Calculations on UCs2O4 in I4/mmm with r²SCAN+rVV10, from the elastic constants yield a polycrystalline longitudinal sound velocity of 3.69 km/s, a shear-wave speed in the polycrystal of 1.96 km/s and a Debye temperature (TD) derived from the elastic tensor of 224 K.
Calculations on Be2GeSiP4 in I-42m with HSE06+D3 yield a calculated Eg of 1.18 eV.
With GGA-PBEsol, we obtain for CrTa3C4 in Pm-3m a volume per atom of 10.5 Å³/atom.
With vdW-DF-cx, we obtain for GaSe in C2/m a volume per atom of 24.5 Å³/atom. Measurements on GaSe (P63/mmc) find a volume of 24.13 Å³/atom (diffraction).
Calculations on Pd16Se3 in C222 with r²SCAN yield a B0 of 94 GPa.
Calculations on Pt2IrMo in C2/m with r²SCAN yield a formation energy from the elements of -0.26 eV atom⁻¹.
With r²SCAN+rVV10, we obtain for Pd15Se2 in P-4m2 a density ρ of 10.65 g/cm3, a signed distance to the hull of all other phases (positive above) of 48 meV/atom, a cohesive energy per atom of 4.30 eV atom⁻¹ and a N(EF) of 1.05 per eV per atom.
Calculations on Co2ZnGa4Ge in Pm with rev-vdW-DF2 yield a volume per atom of 15.5 Å³/atom.
Calculations on CuLiO in I4/mmm with GGA-PBEsol yield a calculated Eg of 1.28 eV.
Calculations on Os5As4S6 in P21/c with r²SCAN yield a B0 of 178 GPa.
Calculations on Ta2O5 in Pmmn with r²SCAN yield a shear elastic modulus of 62 GPa and an elastic modulus (E) of 168 GPa. Measurements on Ta2O5 (amorphous) find a Young's modulus of 140 GPa (500 nm thick deposited film, nanoindentation). Measurements on Ta2O5 (phase not stated) find a shear modulus of 58 GPa (effective C44 of textured sputtered film, surface acoustic waves).
Calculations on LiCd3InS5 in Pm with r²SCAN+rVV10 yield a formation energy from the elements of -0.84 eV atom⁻¹.